First-principles data

Within DFT-PBEsol, cubic perovskite FeBiO$_{3}$ is found to have a density of states within about 0.2 eV of the Fermi level of 0.551 states/eV per atom, a spin polarisation near the Fermi level of -63.20 % and a largest spin moment on one atom of 2.419 μB. Measurements on FeBiO3 (perovskite, R3c) find an ordered moment of 3.7 μB (for Fe, neutron diffraction). Nb3Ga2 (P4/mbm) (on the lattice of Zr3Ga2) was studied in PW91, where its density of states within about 0.2 eV of the Fermi level equals 0.491 states/eV per atom. Within PBEsol+SOC, monoclinic Ti$_{4}$Si$_{3}$Ge (P2/m) is found to have a density of states within about 0.2 eV of the Fermi level of 0.537 states/eV per atom. In3GaSb4 (P3m1) was studied in DFT-PBE (remark: doubtful), where its density of states within about 0.2 eV of the Fermi level equals 0.027 states/eV per atom. Within DFT (LDA), Heusler LiAg$_{2}$In (Fm$\bar{3}$m) (under uniaxial strain of +2% in the [111] direction) is found to have a density of states within about 0.2 eV of the Fermi level of 0.281 states/eV per atom and a mean Fermi velocity of 12.24 10⁵ m/s. tetragonal barium lead tin oxide Ba$_{2}$PbSnO$_{6}$ (P4/mmm) (under uniaxial strain of -0.75% in the [100] direction) was studied in DFT-PBEsol (remark: doubtful), where its density of states within about 0.2 eV of the Fermi level equals 0.044 states/eV per atom. cubic Li (Im$\bar{3}$m) was studied in revPBE, where its density of states within about 0.2 eV of the Fermi level equals 0.476 states/eV per atom, its mean Fermi velocity equals 8.508 10⁵ m/s, its Drude plasma energy (mean over directions) equals 6.691 eV and its resistivity times mean free path, ρλ (mean over directions) equals 9.608 10⁻¹⁶ Ω m². Experimentally, it has a plasma energy of 6.4 eV (by fitting optical data). Within DFT-PBEsol, a 2D slab of NbWS$_{2}$Se$_{2}$ is found to have a density of states within about 0.2 eV of the Fermi level of 0.527 states/eV per atom. AlB2-type HfB$_{2}$ ((0001)-plane biaxial strain: +2.4%, cell clamped out of plane) was studied in DFT-PBEsol, where its density of states within about 0.2 eV of the Fermi level equals 0.111 states/eV per atom, its energy relative to the unstrained cell equals 22.69 meV/atom and its mean in-plane stress, positive in tension equals 14.90 GPa. Within PW91, tetragonal Au$_{2}$Ag$_{3}$Pd$_{3}$ intermetallic (P4mm) (remark: doubtful) is found to have a density of states within about 0.2 eV of the Fermi level of 0.382 states/eV per atom. tetragonal yttrium lanthanum nitride YLaN$_{2}$ (P4/mmm) (using the YLuN$_{2}$ cell parameters) was studied in DFT-PBE, where its density of states within about 0.2 eV of the Fermi level equals 0.253 states/eV per atom and its mean Fermi velocity equals 4.219 10⁵ m/s. tetragonal cobalt nickel silicide CoNiSi$_{4}$ (P4/mmm) was studied in DFT-PBEsol, where its density of states within about 0.2 eV of the Fermi level equals 0.187 states/eV per atom. rhombohedral hafnium tungsten titanium carbide HfWTi$_{3}$C$_{5}$ (R3m) was studied in DFT-PBEsol, where its density of states within about 0.2 eV of the Fermi level equals 0.236 states/eV per atom. Within DFT-PBEsol, cubic LaFeO$_{3}$ is found to have a density of states within about 0.2 eV of the Fermi level of 0.434 states/eV per atom, a spin polarisation near the Fermi level of -51.34 % and a largest spin moment on one atom of 2.829 μB. Measurements on LaFeO3 (Pnma) find an ordered moment of 4.6 μB (for Fe). tetragonal strontium cobalt zirconium oxide SrCo$_{2}$ZrO$_{6}$ (P4/mmm) (under 3 GPa) was studied in optB88-vdW (remark: doubtful), where its density of states within about 0.2 eV of the Fermi level equals 0.442 states/eV per atom. trigonal zirconium tin telluride ZrSnTe$_{4}$ (P$\bar{3}$m1) (under biaxial strain of +1% in the (0001) plane) was studied in rVV10, where its density of states within about 0.2 eV of the Fermi level equals 0.388 states/eV per atom.